Al2Sc6N (1 0 0) (Fm-3m, No. 225); r2SCAN; E_surf 1.4 J m⁻²
W4K3O12 (Im-3m, No. 229); r2SCAN; modulus of rigidity 142 GPa; Young's modulus 355 GPa
FeGaAs2O8 (C2, No. 5), neutral O vacancy, O-rich; r2SCAN+U; ΔEf 2.9 eV
Cd2Ag2P3S9 (C2/m, No. 12); HSE06; formation enthalpy -0.4 eV atom⁻¹
Hg2Ag2Zr15Sb (01-12) (R-3c, No. 167); r2SCAN+rVV10; electron work function 3.7 eV
Ti2RhGaLi2O8 (Cmc21, No. 36); r2SCAN; magnetization M 0.0 μ_B/atom
ZrTa11Ge24 (C222); r2SCAN; modulus of rigidity 115 GPa; Young's modulus 278 GPa
WTa6PdLa8O32 (1 0 0) (P1, No. 1); r2SCAN; E_surf 1.1 J m⁻²
NiHfB2O6 (R-3, No. 148); r2SCANh; calculated energy band gap 5.0 eV
Al11Sc8La12BO48 (I-4, No. 82); r2SCAN+U, at the ground state's structure; Ce(III) 5d level depth below EC (est.) 0.33 eV
ScLiCs2As2 (P-4m2, No. 115); r2SCAN+rVV10; calculated density 4.32 g/cm^3; ΔE vs. competing phases 10 meV atom⁻¹; cohesive energy 3.24 eV atom⁻¹
GaZn4K (P-6m2, No. 187); r2SCAN+rVV10; magnetization M 0.0 μ_B/atom
Ag3Au(SO4)Te (P213); r2SCAN; calculated density 7.40 g/cm^3; cohesive energy 3.51 eV atom⁻¹
Ta4PdCo2Se12 (C2/m, No. 12); r2SCAN+rVV10; calculated density 7.75 g/cm^3; cohesive energy 4.99 eV atom⁻¹; density of states at the Fermi level 0.05 per eV per atom
ordered CuIn0.5Al0.5Se1.5S0.5 (P1, No. 1); r2SCAN+rVV10; volume 22 Å³/atom
Li2MgGe (F-43m); r2SCAN; bulk elastic modulus 45 GPa
Hf2Ru5Ga2 (P-3m1); r2SCAN (remark: the magnetic order is undecided); magnetization M 0.0 μ_B/atom
Ag11V12O36 (C2); r2SCAN+U; volume 15 Å³/atom
Cs2Rb2PdTe2Cl2 (Pbam), (110) surface, another cut; r2SCAN+rVV10 (remark: may be polar); E_surf 0.5 J m⁻²
α-cristobalite SiO2 (P41212); HSE06; calculated direct gap Eg^dir 7.63 eV [measured: SiO2 (P42/mnm): optical gap 8.75 eV (single crystal, 290 K, optical absorption threshold)]
Sc4N3H3 (P-3m1, No. 164); r2SCAN; magnetization M 0.0 μ_B/atom
InCuSiS4 (I-4, No. 82); HSE06; calculated direct gap Eg^dir 2.37 eV; calculated band gap including spin-orbit coupling 2.23 eV
Sc3TlS5 (P21/m, No. 11); HSE06; calculated energy band gap 2.1 eV
Nb3BiAgNa11O16 (2 0 -1) (Cm, No. 8); r2SCAN; E_surf 0.5 J m⁻²